Simulation summary

Within MACE-MPA-0+D3(BJ) (machine-learned potential), HfSn₂S₃Se₃ (R3) is found to have a lowest optical phonon at the zone centre (negative if imaginary) of 55.82 cm⁻¹.
Within PBEsol, the Hf-Ag-Ga compound Hf₄AgGa (I422) is found to have a lowest optical phonon at the zone centre (negative if imaginary) of 79.38 cm⁻¹, a resistivity from phonons at 300 K (in the basal plane) of 177.2 μΩ cm, a resistivity from phonons at 300 K (along c) of 60.38 μΩ cm, an electron-phonon coupling constant λ of 0.545 and an electrons' mean free path at 300 K of 2.103 nm.
BaAg₂TiF₈ (barium silver titanium fluoride) (P2/m) (at 2 GPa) was studied in PBEsol, where its lowest optical phonon at the zone centre (negative if imaginary) equals 41.49 cm⁻¹, its mean electronic relative permittivity equals 3.142 and its long-wavelength refractive index (mean over directions) equals 1.773.
Mg₂Al₂Se₃Te₂ (P3̄m1) was studied in PET-OMAD-S+D3(BJ) (machine-learned potential), where its lowest optical phonon at the zone centre (negative if imaginary) equals 32.44 cm⁻¹, its mean lattice thermal conductivity at 300 K equals 4.107 W/(m K), its lattice thermal conductivity across the c axis at 300 K equals 5.265 W/(m K), its lattice thermal conductivity along the c axis at 300 K equals 1.790 W/(m K) and its mean lattice thermal conductivity at 300 K with a single isotope of each element equals 4.234 W/(m K).
HgAg₂SiTe₄ (I4̄2m) was studied in r²SCAN, where its lowest optical phonon at the zone centre (negative if imaginary) equals 20.09 cm⁻¹, its mean lattice thermal conductivity at 300 K equals 0.772 W/(m K), its lattice thermal conductivity across the c axis at 300 K equals 0.809 W/(m K), its lattice thermal conductivity along the c axis at 300 K equals 0.697 W/(m K) and its mean lattice thermal conductivity at 300 K with a single isotope of each element equals 0.778 W/(m K).
Within r²SCAN, MgSeO4 (Pmn21) is found to have a lowest optical phonon at the zone centre (negative if imaginary) of 124.5 cm⁻¹, a mean lattice thermal conductivity at 300 K of 5.193 W/(m K) and a mean lattice thermal conductivity at 300 K with a single isotope of each element of 5.250 W/(m K).
Within PBEsol, the Ta-Nb-Ru compound TaNbRu₆ (P4/mmm) is found to have a lowest optical phonon at the zone centre (negative if imaginary) of 111.9 cm⁻¹, a resistivity from phonons at 300 K (in the basal plane) of 12.92 μΩ cm, a resistivity from phonons at 300 K (along c) of 13.04 μΩ cm, an electron-phonon coupling constant λ of 0.729 and an electrons' mean free path at 300 K of 5.005 nm.
Cd₄SSe₃ (Pmn2₁) was studied in r²SCAN, where its lowest optical phonon at the zone centre (negative if imaginary) equals 34.23 cm⁻¹.
Within r²SCAN, TiMoGe₂Si₂ (Amm2) (+2% uniaxial strain along [001]) is found to have a lowest optical phonon at the zone centre (negative if imaginary) of 136.5 cm⁻¹.
CaB₂SiO₆ (R3̄) (+2% biaxial strain in the (11-20) plane, other dimensions held) was studied in PBEsol, where its lowest optical phonon at the zone centre (negative if imaginary) equals 166.0 cm⁻¹, its mean electronic relative permittivity equals 3.164 and its long-wavelength refractive index (mean over directions) equals 1.779.
Within MACE-MPA-0 (machine-learned potential), Hg₄ZnSSe₄ (R3m) (on the lattice of Cd4ZnSSe4) is found to have a lowest optical phonon at the zone centre (negative if imaginary) of 15.62 cm⁻¹.
Within r²SCAN, InGa3P3Sb (P3m1) (+0.8% biaxial strain in the (11-20) plane) is found to have a lowest optical phonon at the zone centre (negative if imaginary) of 45.28 cm⁻¹.
Within r²SCAN, ScZr₂MgN (scandium zirconium magnesium nitride) (P4/mmm) (+2.4% biaxial strain in the (001) plane) is found to have a lowest optical phonon at the zone centre (negative if imaginary) of 173.9 cm⁻¹.
RbLuRuH₆ (rubidium lutetium ruthenium hydride) (F4̄3m) was studied in PBEsol, where its lowest optical phonon at the zone centre (negative if imaginary) equals 26.56 cm⁻¹, its mean electronic relative permittivity equals 5.538, its long-wavelength refractive index (mean over directions) equals 2.353 and its birefringence (extraordinary less ordinary index) equals 0.000.
ScInN2 (I41/amd) was studied in PBEsol, where its lowest optical phonon at the zone centre (negative if imaginary) equals 140.6 cm⁻¹, its mean electronic relative permittivity equals 9.540, its mean lattice thermal conductivity at 300 K equals 12.15 W/(m K), its lattice thermal conductivity across the c axis at 300 K equals 12.52 W/(m K), its lattice thermal conductivity along the c axis at 300 K equals 11.40 W/(m K) and its mean lattice thermal conductivity at 300 K with a single isotope of each element equals 12.16 W/(m K).
Within HSE06, the Au-Sn compound AuSn₂ (Pnnm) (+1.5% biaxial strain in the (010) plane) is found to have a lowest optical phonon at the zone centre (negative if imaginary) of 43.14 cm⁻¹.
Within r²SCAN, In₅GaP₅As (P3m1) (-1% biaxial strain in the (11-20) plane) is found to have a lowest optical phonon at the zone centre (negative if imaginary) of 33.20 cm⁻¹.
wurtzite gallium phosphide was studied in r²SCAN+D4, where its lowest optical phonon at the zone centre (negative if imaginary) equals 80.84 cm⁻¹, its mean electronic relative permittivity equals 9.143 and its long-wavelength refractive index (mean over directions) equals 3.024. As measured, GaP (F-43m) has an electronic permittivity of 9.11 and a refractive index of 3.45 (at 560 nm).
Within PBEsol, Ga5P3Se3 (Pmm2) is found to have a lowest optical phonon at the zone centre (negative if imaginary) of 41.11 cm⁻¹.
rutile tin dioxide (P4₂/mnm) (-3% biaxial strain in the (110) plane) was studied in r²SCAN, where its lowest optical phonon at the zone centre (negative if imaginary) equals 49.42 cm⁻¹.
LaPtSbO₆ (P312) (-0.8% biaxial strain in the (0001) plane) was studied in PBEsol, where its lowest optical phonon at the zone centre (negative if imaginary) equals 120.1 cm⁻¹, its mean electronic relative permittivity equals 4.944, its long-wavelength refractive index (mean over directions) equals 2.224 and its birefringence (extraordinary less ordinary index) equals -0.210.
Within PBEsol, Hf₃ZrO₈ (hafnium zirconium oxide) (P4̄3m) is found to have a lowest optical phonon at the zone centre (negative if imaginary) of -118.2 cm⁻¹, a mean electronic relative permittivity of 5.351, a long-wavelength refractive index (mean over directions) of 2.313 and a birefringence (extraordinary less ordinary index) of 0.000.
Within PBEsol, AlGa₃S₆ (aluminum gallium sulfide) (P1) is found to have a lowest optical phonon at the zone centre (negative if imaginary) of 71.41 cm⁻¹.
nickel diselenide (P3̄m1) was studied in r²SCAN+D3(BJ), where its lowest optical phonon at the zone centre (negative if imaginary) equals 134.8 cm⁻¹.